Simulation summary

Task: estimate the rev-vdW-DF2 result for trigonal ordered In0.375Ga0.625Se0.625S0.375 (space group P3m1) (pressurized to 0.5 GPa).
Answer: cell volume per atom 25 Å³/atom

Q: What does r2SCAN give for SrLaCu2Al12 (space group I4/mmm)?
A: The cell volume per atom is 19 Å³/atom.

Task: estimate the PBEsol result for hexagonal PtCoAl (space group P63/mmc).
Answer: cell volume per atom 13 Å³/atom

Task: estimate the LDA result for Cd4ZnSTe4 (space group R3m).
Answer: cell volume per atom 30 Å³/atom

Q: What does PBEsol give for tetragonal ordered CdS0.25Se0.25Te0.5 (space group P-4m2)?
A: The cell volume per atom is 30 Å³/atom.

Task: estimate the PBEsol result for tetragonal ordered Sn0.5Si6.5Pb (space group P-42m) (under biaxial strain of +2.4% in the (001) plane).
Answer: cell volume per atom 23 Å³/atom

Task: estimate the r2SCAN result for monoclinic CdMnSe2 (space group Cm) (under biaxial strain of -1.6% in the (001) plane).
Answer: cell volume per atom 27 Å³/atom

Q: What does HSE06 give for monoclinic AlAsO4 (space group C2)?
A: The cell volume per atom is 16 Å³/atom.
Measurements on AlAsO4 (P3121) find a volume of 13.63 Å³/atom (293 K, diffraction).

Q: What does MACE-MPA-0 (machine-learned potential) give for orthorhombic IrGa2O6 (space group Pnnm) (+2% strain applied along the [100] axis)?
A: The cell volume per atom is 11 Å³/atom.

Q: What does PBEsol give for cubic CdAg3 (space group Pm-3m)?
A: The cell volume per atom is 17 Å³/atom.

Q: What does PBEsol give for monoclinic Ba4PtTeI2 (space group P2/m)?
A: The cell volume per atom is 40 Å³/atom.

Task: estimate the PBEsol result for monoclinic ordered Ba0.5Sr0.5Nb2O6 (space group P2/m) (under biaxial strain of -1.2% in the (100) plane).
Answer: cell volume per atom 13 Å³/atom

Q: What does PET-OMat-S+D3(BJ) (machine-learned potential) give for antiperovskite Li3SeH (under biaxial strain of -0.5% in the (111) plane)?
A: The cell volume per atom is 11 Å³/atom.

Task: estimate the PBEsol result for rhombohedral GeBi2Se2Te2 (space group R-3m) (pressurized to 2 GPa).
Answer: cell volume per atom 26 Å³/atom

Q: What does MACE-MPA-0 (machine-learned potential) give for tetragonal Gd3TiO (space group P-4m2)?
A: The cell volume per atom is 23 Å³/atom.

Task: estimate the PBEsol result for Fe2Pd3Au (space group P4/mmm) (spins alternating (100) planes).
Answer: cell volume per atom 14 Å³/atom